[r²SCAN, against HSE06's band edges] rhombohedral Be1 Ga2 O4 (#148), N replacing O (N_{O}): donor ionization energy ΔE_D from the conduction band edge = 4.33 eV, acceptor ionization energy = 2.96 eV, depth of the deepest N level = 2.04 eV
[r2SCAN] rhombohedral Ir8 K1 O48 Sr15 Ta8 (#146): heat of formation = -2.6 eV/atom
[r²SCAN+U] monoclinic Cd1 In6 Ni1 O32 V8 (#10): bulk modulus = 87 GPa
[r²SCAN+rVV10] rhombohedral Gd1 Ge30 Na1 Se8 Te24 (#160): cell volume per atom = 27 Å3/atom
[HSE06] cubic barium aluminum niobate (#225): cell volume per atom = 13 Å3/atom
[r2SCAN] monoclinic Al2 Hg1 Li2 S5 (#5), (301) facet: surface energy γ = 0.6 J/m2
[r2SCAN] rhombohedral Al16 Pd7 Sc6 (#160): magnetization M = 0.0 μB per atom
[r2SCAN] hexagonal B11 C12 N9 (#187): cell volume per atom = 10 Å3/atom
[r2SCAN] InV6Se8 (P-3): bulk modulus = 56 GPa
[r²SCAN+rVV10] NbOBr3 (P-421m): cell volume per atom = 26 Å3/atom
[r2SCAN] trigonal Co3 Fe2 Mn1 (#164), (10-10) facet: surface energy γ = 2.8 J/m2
[r2SCAN] trigonal Fe1 Pd3 (#164), (20-21) facet: vacuum work function = 4.9 eV
[r²SCAN+rVV10] triclinic B6 Np1 O12 (#1): shear modulus μ = 31 GPa, E-modulus = 76 GPa
[r2SCAN] trigonal C2 Ge2 Ta1 Ti2 (#164): bulk modulus = 181 GPa
[HSE06] triclinic Cu16 O32 Ti1 Y7 (#1): calculated band gap = 1.6 eV
[r²SCAN+rVV10] monoclinic K2 Te3 Zr1 (#12): magnetization M = 0.0 μB per atom
[r²SCAN+rVV10] triclinic Bi2 Hg1 O4 (#2): shear modulus μ = 20 GPa, E-modulus = 51 GPa
[RPBE] AlB2-type TaB2 (P6/mmm), compare: mixture: RPBE equilibrium volume = 9.35 Å3/atom, RPBE enthalpy of formation ΔH_f at 0 K = -0.634 eV/atom; vs experiment: volume = 8.93 Å³/atom (diffraction), formation enthalpy = -50.2 kcal/mol
[HSE06] monoclinic Li2 S4 Sn1 Zn1 (#7): calculated band gap = 3.4 eV; vs experiment: band gap = 2.87 eV (powder, diffuse reflectance)
[r2SCAN] hexagonal Pd3 W1 (#194), no spin: heat of formation = 0.1 eV/atom
[r2SCAN] orthorhombic Ga3 O5 Rb1 (#51): cell volume per atom = 12 Å3/atom
[r2SCAN] hexagonal B6 Re5 (#194): shear modulus μ = 263 GPa, E-modulus = 635 GPa
[HSE06] rhombohedral F6 In1 Mo1 (#148) (remark: the magnetic order is undecided): maximum magnetic moment on an individual atom = 1.75 μB, magnetic polarization J = 0.00 T
[HSE06] Li3Ta8Ir8Al3Sn5 (R3m): HSE06 bulk modulus = 200 GPa, G_HSE06 = 98 GPa, HSE06 Young's modulus = 254 GPa